DFT results

According to DD-r²SCANH, a neutral Tl antisite on the Na site (Tl_Na) (site 2 of 2) in rhombohedral BiTlNa2I6 (space group R3, No. 146) (30-atom simulation cell) has a theoretical widest DOS gap near the Fermi level EF of 3.449 eV and a theoretical E_LUMO − E_HOMO of 3.449 eV.

At the PBEsol level, the (100) surface of BaAg2Zn2 (space group I4/mmm) (7.1 Å film) (remark: doubtful) shows a N(E) within ~0.2 eV of EF of 0.410 states/eV per atom.

According to r²SCAN+rVV10, the orthorhombic lithium peroxide(001) surface (space group Pnma, No. 62) (d_slab = 12.3 Å) has a theoretical bandgap energy of 2.09 eV. Experimentally, bulk LiO (P63/mmc) has an optical gap of 3.0 eV (powder, 295 K, UV/Vis diffuse reflectance).

At the PBEsol level, the (100) surface of CdHg2S3 (space group Cmc21) (12.4 Å film) shows a γ_surf of 0.21 J/m².